Calculated properties

crystal & symmetry & case & method & result & experiment \\
\hline
Sc4AsTe3 & Cmmm, #65 & - & r²SCAN+rVV10 & net magnetic moment μ 0.0 μB per atom & - \\
Sm3Ga4 & Immm, #71 & - & r2SCAN & rigidity modulus 49 GPa; modulus of elasticity 121 GPa & - \\
CuC6N4H6 & P2_1/c, #14 & - & r²SCAN+rVV10 & average volume per atom 10 Å3/atom & volume 10.61 Å³/atom (123 K, diffraction) \\
KBiO2 & C2/c & - & DD-RSH-CAM & bandgap calculated with the DD-RSH-CAM functional 3.55 eV & - \\
GdCo2Ge2 & I4/mmm, #139 & - & r2SCAN & average volume per atom 16 Å3/atom & - \\
(0001)-oriented K6PdPb2 surface & R-3m, #166 & - & r2SCAN & specific surface energy 0.2 J/m2 & - \\
Na7Sr8Mn8CoH48 & P1, #1 & - & r2SCAN & average volume per atom 11 Å3/atom & - \\
(010)-oriented Mg2Rh3In surface & Cmmm, #65 & slab: large & RPBE & energy of hydrogen adsorption with the revised Perdew–Burke–Ernzerhof (RPBE) functional -0.81 eV; E_ads of CO (RPBE) -2.16 eV; E_ads(H) − E_ads(CO) (RPBE) 1.35 eV & - \\
Li3GaF6 & R3, #146 & - & r²SCAN+rVV10 & net magnetic moment μ 0.0 μB per atom & - \\
MnNiAs & P-62m, #189 & - & r2SCAN & lowest antisite pair formation energy 0.87 eV & - \\
L12 TaIr3 & - & - & r2SCAN & rigidity modulus 230 GPa; modulus of elasticity 566 GPa & - \\
YSbSe3 & Pnma & - & r²SCAN+rVV10 & average volume per atom 26 Å3/atom & - \\
ZnSnF6 & R-3 & - & r2SCAN & computed bandgap energy 4.7 eV & - \\
half-Heusler MgNiBi & F-43m, #216 & - & r2SCAN & rigidity modulus 41 GPa; modulus of elasticity 104 GPa & - \\
Ba3W2O9 & R-3c, #167 & - & r²SCAN+rVV10 & elongation of the Wulff shape 1; equilibrium morphology flatness 1.325; largest {hkl} Wulff area fraction 67 %; average surface energy γ_avg of the Wulff particle 0.68 J/m2; E_f of a 5 nm nanoparticle -2.895 eV/atom; ECS sphericity 0.89 & - \\
Pd2Pt & P-3m1 & - & r2SCAN & highest magnetic moment on any atom 0.43 μ_B; saturation magnetization 0.31 T; absolute DOS spin polarization at E_F 47 %; energetic preference for ferromagnetism over the lowest-lying alternative ordering 5 meV per magnetic atom & - \\